According to r2SCAN meta-GGA, Hf2MoSiC4 in No. 156 (P3m1 chemical order, 30% hetero-pairs) has a cell volume per atom of 14 Å³ per atom.
At the r2SCAN meta-GGA level, CrPt in No. 123 (uniaxially strained by -1% along [001]) shows a cell volume per atom of 14 Å³ per atom.
At the DFT (PBEsol) level, Ag2MnGaSe4 in No. 40 shows a cell volume per atom of 24 Å³ per atom.
At the r2SCAN meta-GGA level, yttrium orthoferrite in No. 167 shows a cell volume per atom of 11 Å³ per atom. When YFeO3 (Pnma) is measured, the volume is 11.19 Å³/atom (diffraction).
At the DFT (PBEsol) level, B20 RuGe in No. 198 shows a cell volume per atom of 14 Å³ per atom.
According to DFT (PBEsol), YIrAgAl5 in No. 12 (uniaxially strained by -1% along [010]) has a cell volume per atom of 18 Å³ per atom.
At the PET-OMat-S (machine-learned potential) level, Pt3Ni7 in No. 38 shows a cell volume per atom of 12 Å³ per atom.
At the DFT (PBEsol) level, EuZnBi in No. 194 shows a cell volume per atom of 25 Å³ per atom.
According to HSE06 hybrid DFT, CaFeNiSi2 in No. 119 (biaxially strained by -2% in the (001) plane) has a cell volume per atom of 15 Å³ per atom.
At the r2SCAN meta-GGA level, scheelite strontium tungstate in No. 88 (biaxially strained by -1.2% in the (110) plane) shows a cell volume per atom of 15 Å³ per atom.
According to optB88-vdW, SnPt3S8 in No. 12 has a cell volume per atom of 20 Å³ per atom.
According to HSE06 hybrid DFT, Pd2InSn in No. 123 has a cell volume per atom of 19 Å³ per atom.
At the DFT-LDA level, GaBiTe2 in No. 2 shows a cell volume per atom of 29 Å³ per atom.
According to r2SCAN meta-GGA, Co3NP in No. 63 has a cell volume per atom of 9 Å³ per atom.
According to SevenNet-0 (machine-learned potential), Co2NiCu3Sn2 in No. 6 has a cell volume per atom of 14 Å³ per atom.
At the DFT (PBEsol) level, Y2Co4Si3P in No. 99 (spins antiparallel between neighbouring (101) planes) shows a cell volume per atom of 14 Å³ per atom.
At the revTPSS level, NiMo in No. 221 shows a cell volume per atom of 13 Å³ per atom.
At the MACE-MPA-0 (machine-learned potential) level, K2H4CoS2O10 in P-1 shows a cell volume per atom of 12 Å³ per atom.
According to DFT (PBEsol), ordered Sr2InZn3Sn1.5Ge2.5 in No. 42 has a cell volume per atom of 23 Å³ per atom.
At the HSE06 hybrid DFT level, BaZrN2 in No. 129 (uniaxially strained by +3% along [001]) shows a cell volume per atom of 18 Å³ per atom.
According to DFT (PBEsol), YTe in P63/mmc has a cell volume per atom of 28 Å³ per atom. When YTe (Fm-3m) is measured, the volume is 28.57 Å³/atom (diffraction).
At the DFT (PBEsol) level, MoPt5Cu4 in No. 123 shows a cell volume per atom of 14 Å³ per atom.
According to r2SCAN meta-GGA, trigonal lithium hexafluorozirconate has a cell volume per atom of 11 Å³ per atom. In experiments on it, the volume is 11.09 Å³/atom (diffraction).
At the EAM (force field) level, TiTaPt2AlCu3 in No. 25 (biaxially strained by -3% in the (001) plane) (remark: doubtful: it relaxed to a cell whose proportions differ from the given one's by over 8%) shows a cell volume per atom of 14 Å³ per atom.